## AgCaSeI in R$\bar{3}$m
rVV10 results
theoretical direct gap E$_g$,dir: 1.432 eV

## zinc-blende ZnS, +2% (110) biaxial strain, out-of-plane dimension fixed
evGW0@r²SCAN results
theoretical direct gap E$_g$,dir: 3.498 eV
measured: unstrained ZnS (zinc blende, F-43m): band gap 3.68 eV (direct, bulk)

## NaCl-type CdS, -1% biaxial strain parallel to (001)
evGW@r²SCAN results
theoretical direct gap E$_g$,dir: 2.970 eV
measured: unstrained CdS (P63mc): band gap 2.42 eV

## MgAg2SnS4 in P-42m, -3% biaxial strain in the (001) plane, other dimensions held
DSH results
theoretical direct gap E$_g$,dir: 2.298 eV

## YAlO3 in Pnma, at 3 GPa
DD-r²SCANH results
theoretical direct gap E$_g$,dir: 8.683 eV

## CaRaSe$_2$ in R$\bar{3}$m
DD-r²SCANH results
theoretical direct gap E$_g$,dir: 3.987 eV

## CdCuAgSiSe$_4$ in I$\bar{4}$, uniaxial strain ε = +3.6% along [110]
DFT-LDA results
remark: doubtful: the gap is so narrow that the bands may be crossed or inverted
theoretical direct gap E$_g$,dir: 0.043 eV

## Na2HgGeSe4 in I-42m
HSE results
theoretical direct gap E$_g$,dir: 2.076 eV

## Cd$_4$BeSSe$_4$ in R3m
HSE results
theoretical direct gap E$_g$,dir: 1.771 eV
harmonic average of the effective mass of holes over crystal directions: 0.354 m_e
Voigt–Reuss–Hill shear modulus: 17.39 GPa
isotropic Young's modulus in the Voigt–Reuss–Hill (VRH) scheme: 47.19 GPa
C$_{11}$: 75.15 GPa
C$_{12}$: 42.65 GPa

## ordered AlAs$_{0.5}$Sb$_{0.5}$ in P3m1, P = 1.5 GPa
r²SCAN results
theoretical direct gap E$_g$,dir: 0.824 eV

## Be$_4$SO$_3$ in Amm2, -2% biaxial strain parallel to (001)
HISS results
theoretical direct gap E$_g$,dir: 4.778 eV

## ordered Ga$_{0.25}$Al$_{0.75}$P$_{0.5}$As$_{0.5}$ in Pmm2, P = 6 GPa
GGA-PBEsol results
theoretical direct gap E$_g$,dir: 1.198 eV

## N in P4$_2$/mnm
HSE06+D3 results
theoretical direct gap E$_g$,dir: 9.375 eV
structural energy difference relative to the Immm form: -3.48 meV atom⁻¹
measured: N2 (Pa-3): optical gap 8.5 eV (film, 6 K, VUV absorption)

## Sc2O3 in R-3
HSE results
theoretical direct gap E$_g$,dir: 5.938 eV
measured: Sc2O3 (Ia-3): band gap 6.3 eV

## CdTe, uniaxial strain ε = +1.6% along [110]
DD-RSH-CAM+SOC results
theoretical direct gap E$_g$,dir: 1.446 eV
measured: unstrained CdTe (F-43m): band gap 1.45 eV (bulk)

## Ti2PtNiGe2 in R3m
HSE results
theoretical direct gap E$_g$,dir: 1.684 eV

## BaPBiO6 in P312
MS-PBEl results
theoretical direct gap E$_g$,dir: 1.664 eV

## CdBeSeTe in Pmm2, +1% biaxial strain parallel to (100)
HSE results
theoretical direct gap E$_g$,dir: 1.671 eV
strain energy: 1.726 meV atom⁻¹
direction-averaged in-plane stress σ$_{ip}$ (positive for tension): 1.097 GPa

## K$_2$Fr$_2$OI$_2$ in I4/mmm
DFT-LDA results
theoretical direct gap E$_g$,dir: 1.074 eV

## ordered Cs$_{0.2}$Rb$_{0.8}$Cl in Immm
HSE results
theoretical direct gap E$_g$,dir: 6.190 eV

## Al2Se5 in I4/m, +0.5% biaxial strain in the (001) plane
HISS results
theoretical direct gap E$_g$,dir: 2.814 eV

## Al$_5$In$_2$As$_4$Sb$_3$ in R3m
HSE results
theoretical direct gap E$_g$,dir: 0.384 eV

## rock-salt SrO in Fm$\bar{3}$m
QSGW results
theoretical direct gap E$_g$,dir: 6.636 eV
measured: smallest direct gap 5.79 eV (NaCl structure, 2 K, at X)

## InS in Pnnm, -4.5% (010) biaxial strain, out-of-plane dimension fixed
GGA-PBEsol results
theoretical direct gap E$_g$,dir: 1.403 eV
measured: unstrained InS (orthorhombic, Pnnm): smallest direct gap 2.58 eV (single crystal, 10 K, optical absorption)

## KAgF2 in P63/mmc
DD-PBE0 results
theoretical direct gap E$_g$,dir: 6.394 eV

## BiZn$_3$Ca$_3$As$_2$H$_3$ in R3, in the Ca$_3$Zn$_3$BiSb$_2$H$_3$ lattice
HSE results
theoretical direct gap E$_g$,dir: 1.599 eV

## YK$_2$SbTe$_4$ in P2/m
evGW0@r²SCAN results
theoretical direct gap E$_g$,dir: 2.065 eV

## TiMg$_6$O$_8$ in Fm$\bar{3}$m
DFT-LDA results
theoretical direct gap E$_g$,dir: 3.732 eV

## ordered In$_{0.8}$Al$_{0.2}$As$_{0.8}$Sb$_{0.2}$ in R3m
evGW0@r²SCAN results
remark: doubtful: the result may have an error that comes from the set-up or the analysis
theoretical direct gap E$_g$,dir: 0.520 eV

## ZnCd$_5$SSe$_5$ in R3
HSE results
theoretical direct gap E$_g$,dir: 1.756 eV

## Bi$_2$CdCaK$_2$ in P$\bar{4}$m2, in the K$_2$CaCdSb$_2$ lattice
HSE results
theoretical direct gap E$_g$,dir: 0.775 eV

## ZnMg$_2$O$_3$ in Cc, -1.2% biaxial strain parallel to (001)
HSE results
theoretical direct gap E$_g$,dir: 4.249 eV